Calculated properties

When Zr$_{3}$Ti$_{3}$In$_{2}$C$_{2}$ (P-4m2) is calculated with LDA, the mean atomic volume is 16.4 Å³/atom. When Sr2HfRuO6 (P4/mmm) (at 5 GPa) is calculated with GGA-PBEsol, the mean atomic volume is 12.5 Å³/atom. When CsKAs$_{2}$F$_{12}$ (P-1) is calculated with GGA-PBEsol, the mean atomic volume is 16.1 Å³/atom. When NiAu$_{2}$InSn (P3m1) is calculated with GGA-PBE, the mean atomic volume is 20.6 Å³/atom. We ran GGA-PBE on Sr$_{2}$PbTiO$_{6}$ (I4/m) and found that its mean atomic volume is 13.6 Å³/atom. When TaVMo (P3m1) is calculated with PW91, the mean atomic volume is 15.8 Å³/atom. We ran GGA-PBE on YGa2Al3N6 (Cm) and found that its mean atomic volume is 12.1 Å³/atom. We ran GGA-PBE on La$_{2}$YAlO$_{6}$ (P4/mmm) and found that its mean atomic volume is 13.7 Å³/atom. When Ti$_{5}$S$_{8}$ (C2/m) (+1.2% biaxial strain in the (001) plane) is calculated with SevenNet-0 (machine-learned potential), the mean atomic volume is 18.5 Å³/atom. When BaCuInH$_{6}$ (F-43m) is calculated with GGA-PBE, the mean atomic volume is 13.2 Å³/atom. Experiment gives CaMg2 (P63/mmc) a volume of 28.62 Å³/atom (diffraction). We ran GGA-PBEsol on CaMg$_{2}$ (P6$_{3}$/mmc) and found that its mean atomic volume is 27.6 Å³/atom. We ran MACE-MPA-0 (machine-learned potential) on ZrSi$_{7}$C$_{8}$ (P3m1) and found that its mean atomic volume is 11.2 Å³/atom.